DFT results

Ba-Ca-Ir compound BaCaIr4 (space group P-3m1, no. 164) by r²SCAN => volume 19.0 Å^3/atom
CaCoC2 (calcium cobalt carbide) (space group Amm2, no. 38), double counting: fixed, kelvin: 600 by r2SCAN+DMFT at 600 K with a fixed double counting, paramagnetic => DMFT gap in the paramagnetic phase 0.0 eV
LaB7C3N4 (space group P6_3/m, no. 176) by r²SCAN => volume 12.7 Å^3/atom
Li2Y14IrO14I7Br12 (space group P-1, no. 2), Ca-for-Y substitution (Ca_Y) by the study of a defect (r2SCAN, along one configuration coordinate) => width of the acceptor-related luminescence band at room temperature 0.39 eV, HR factor of the defect 23.1
InAsTe3 (space group P2_1/m, no. 11), Zr-for-As substitution (Zr_As) by a hydrogen-like model (on r2SCAN+rVV10's band mass) (remark: a hydrogen-like estimate) => HSE06 energy separation between the deepest defect level and the nearest band edge 0.00 eV, Zr donor level below the conduction band minimum (HSE06) 0.00 eV
MgAlGeN3 (space group P2_1, no. 4) by HSEsol => calculated bandgap 4.62 eV
LiZn3InS5 (lithium zinc indium sulfide) (space group I-4, no. 82) by r2SCAN+rVV10 => net magnetic moment μ 0.00 Bohr magnetons per atom
KNa11Rh6F36 (potassium sodium rhodium fluoride) (space group P321, no. 150) by r²SCAN => crystal density 3.44 g/cc, energy above the lowest-energy combination of other phases 20 meV/atom, cohesion energy 3.79 eV per atom
LaYB2O6 (space group P-1, no. 2) by PBEsol, at the ground state's structure => Ce(III) 5d level depth below E_C (est.) 0.78 eV
Lu4Sc2Hf4C8Bi (space group P2/m, no. 10) by r²SCAN => G-modulus 60 GPa, Young's modulus 152 GPa
NaW4Si8N16 (space group P-6m2, no. 187) by r²SCAN => ΔE_f -1.04 eV per atom
(0001)-oriented Ti2PtAuBN surface (space group P-3m1, no. 164) by r²SCAN => r²SCAN adsorption energy of F 0.73 eV
Pb2HfO6 (lead hafnium oxide) (space group P4_2/mnm, no. 136) by HSE => calculated bandgap 2.18 eV
BiOF (bismuthyl fluoride) (space group Pbcm, no. 57) by r2SCAN+D4 => volume 14.5 Å^3/atom; vs lab value: BiOF (P4/nmm): volume = 14.57 Å³/atom (diffraction)
TlLu7Ge4O20 (space group P1) by HSE => calculated E_g (direct) 3.91 eV, calculated band gap with SOC 3.86 eV
Sr4Hf3Si(BO3)8 (space group P-1, no. 2) by HSE => calculated bandgap 7.10 eV
Ni2InRhO6 (nickel indium rhodium oxide) (space group R3, no. 146) by r²SCAN => ΔE_f -1.17 eV per atom
AgAu2TaTe4 (silver gold tantalum telluride) (space group Pma2, no. 28) by r2SCAN+rVV10 => crystal density 8.07 g/cc, energy above the lowest-energy combination of other phases 9 meV/atom, cohesion energy 3.80 eV per atom
MgSbF5 (space group P4/n) by HSE => calculated E_g (direct) 6.73 eV
Ca2GeO4 (dicalcium germanate) (space group Pbam, no. 55), (1 0 1)-oriented surface by r²SCAN => surface energy 0.76 J m-2
SrHf20S12 (strontium hafnium sulfide) (space group P2/m, no. 10) by GGA-PBEsol => crystal density 10.30 g/cc, energy above the lowest-energy combination of other phases 64 meV/atom, D(E_F) 0.26 per eV per atom
W3O8(SO4) (space group P1), (100) surface by r2SCAN+rVV10 (remark: from the mean of two unlike faces; the crystal distorts in a learned potential) => χ (semilocal DFT) 7.83 eV, semilocal ionization energy 9.60 eV
AgTa4S8 (space group P63/mmc) by r²SCAN => mean linear thermal expansion coefficient at room temperature within the full quasi-harmonic approximation (r2SCAN) 19.4 10⁻⁶/K, fraction of the positive contribution to thermal expansion canceled by modes with negative Grüneisen parameters at room temperature (r2SCAN) 0.00 %, r²SCAN coefficient of thermal expansion along the direction of lowest expansion at room temperature 5.9 10⁻⁶/K, maximum coefficient of linear thermal expansion in any direction at room temperature (r2SCAN) 36.5 10⁻⁶/K
CaGeN2 (space group I-42d, no. 122) by r²SCAN => calculated bandgap 3.35 eV
AgInZrF8 (space group C2/c), (110) surface by r²SCAN => surface energy 0.37 J m-2
(0 0 1)-oriented Ag3As2O7 surface (space group Pnma, no. 62) by r²SCAN => vacuum work function 6.94 eV
NaCu6Ta8O24 (sodium copper tantalum oxide) (space group Pm-3, no. 200) by r²SCAN => bulk elastic modulus 217 GPa
(0 0 1)-oriented Sc4Ge2C surface (space group I4/mmm, no. 139) by r²SCAN (remark: on (001), N next to Sc, H to Ge) => dissociative chemisorption energy of NH3 with fragments on neighbouring sites at the r²SCAN level -0.32 eV
Li2Sr2AgAsTe2 (space group P6_3/mmc, no. 194) by r2SCAN+rVV10 => crystal density 4.87 g/cc, energy above the lowest-energy combination of other phases 8 meV/atom, cohesion energy 3.59 eV per atom
Ti3Au2N2 (titanium gold nitride) (space group R-3m, no. 166), (0001)-oriented surface, slab: large by r²SCAN => r²SCAN adsorption energy of F -0.09 eV
NaHoSn2Se4 (space group Pbam) by r²SCAN => ΔE_f -1.20 eV per atom
Y2Zr5O12S (space group P21/m) by HSE => calculated E_g (direct) 4.60 eV